{"formula": "tetragonal NiCoHfSi2", "sg": "I-4m2, tetragonal", "xc": "PBEsol", "lattice constant a [Å]": 3.688, "lattice constant c [Å]": 9.630, "density [g/cm³]": 8.933, "mean distance to the nearest neighbour [Å]": 2.356, "shortest distance from Hf to its first shell of neighbours [Å]": 2.849, "longest distance from Hf to its first shell of neighbours [Å]": 3.032}
{"formula": "w-BN", "sg": "P63mc", "xc": "optB88-vdW", "hole mass (harmonic mean over directions) [m_e]": 0.705}
{"formula": "In2PAs", "sg": "P-4m2", "xc": "PBEsol", "volume [Å³/atom]": 26.8}
{"formula": "cubic Co2ZnGe", "sg": "Fm-3m, cubic", "xc": "SevenNet-0 (machine-learned potential)", "lowest optical phonon at the zone centre (negative if imaginary) [cm⁻¹]": 154.7}
{"formula": "orthorhombic zinc germanium dinitride", "case": "-2% biaxial strain in the (001) plane", "xc": "PBE", "longest distance from Zn to its first shell of neighbours [Å]": 2.054, "strain normal to the (001) plane [%]": 0.937}
{"formula": "tetragonal Ni3Co3Mo2", "sg": "P4mm, tetragonal", "xc": "SevenNet-0 (machine-learned potential)", "volume [Å³/atom]": 11.8}
{"formula": "trigonal SrBaSi4", "sg": "P-3m1, trigonal", "xc": "PBEsol", "density of states within about 0.2 eV of the Fermi level [states/eV per atom]": 0.305}
{"formula": "rhombohedral Nb3Ta2C5", "sg": "R-3m, rhombohedral", "xc": "PBE", "formation energy [eV/atom]": -0.63}
{"formula": "Pb2ZrTiO6", "sg": "Pmm2", "case": "-2.25% biaxial strain in the (001) plane", "xc": "PBEsol", "remark": "doubtful", "hole mass (harmonic mean over directions) [m_e]": 0.499}
{"formula": "hexagonal Ti2Co2SiGe", "sg": "P-6m2, hexagonal", "xc": "PBEsol", "net magnetic moment [μB/atom]": 0.41}
{"formula": "trigonal AlGa2NAs2", "sg": "P3m1, trigonal", "xc": "PBEsol", "bulk modulus [GPa]": 89}
{"formula": "tetragonal TiHfC2", "sg": "P4/mmm, tetragonal", "xc": "PBEsol", "mean Fermi velocity [10⁵ m/s]": 5.329}
{"formula": "W2MoO9", "sg": "Cmmm", "case": "+2% uniaxial strain along [010]", "xc": "PET-MAD-S 1.6 (machine-learned potential)", "energy relative to the unstrained cell [meV/atom]": 6.075, "uniaxial stress, positive in tension [GPa]": 6.454}
{"formula": "Ta2O5", "sg": "Pmmn", "case": "on the lattice of V2O5", "experiment": "unstrained Ta2O5 (Amm2): band gap 4.0 eV (powder, diffuse reflectance)", "xc": "PBE0", "calculated band gap [eV]": 5.01}
{"formula": "tetragonal HfZrO4", "sg": "I-4m2, tetragonal", "case": "-1.5% biaxial strain in the (001) plane", "xc": "GW (G₀W₀@PBE)", "calculated band gap [eV]": 6.11}
{"formula": "delta2-molybdenum mononitride", "case": "+1.5% biaxial strain in the (0001) plane", "xc": "PBEsol", "strain normal to the (0001) plane [%]": -0.862}
{"formula": "cubic nickel disilicide", "sg": "Fm-3m, cubic", "case": "-1.5% uniaxial strain along [001]", "xc": "RPBE", "density of states within about 0.2 eV of the Fermi level [states/eV per atom]": 0.303, "mean Fermi velocity [10⁵ m/s]": 6.785, "energy relative to the unstrained cell [meV/atom]": 0.436, "uniaxial stress, positive in tension [GPa]": -0.769}
{"formula": "MnClI", "case": "two-dimensional (2D) nanosheet", "xc": "PBEsol", "remark": "not the ground state; doubtful", "ionization energy [eV]": 5.35}
{"formula": "HfTiTaN3", "sg": "P3m1", "xc": "PET-OMAD-S (machine-learned potential)", "formation energy [eV/atom]": -1.67}
{"formula": "rhombohedral Zr3Si3N8", "sg": "R3, rhombohedral", "xc": "LDA", "calculated smallest direct gap [eV]": 2.346}
{"formula": "lithium fluoride", "case": "+1.6% uniaxial strain along [001], other dimensions held", "xc": "PBEsol", "mean distance to the nearest neighbour [Å]": 1.999, "shortest distance from Li to its first shell of neighbours [Å]": 1.999, "longest distance from Li to its first shell of neighbours [Å]": 2.031}
{"formula": "rock salt hafnium(III) nitride", "case": "at 4 GPa", "xc": "PBEsol+SOC", "density of states within about 0.2 eV of the Fermi level [states/eV per atom]": 0.292, "mean Fermi velocity [10⁵ m/s]": 11.00}
{"formula": "SnZrTe4", "case": "two-dimensional (2D) nanosheet", "xc": "PW91", "work function [eV]": 5.19}
{"formula": "RuCuAl2", "sg": "Cmme", "case": "-2.4% uniaxial strain along [100]", "xc": "PBEsol", "volume [Å³/atom]": 13.0}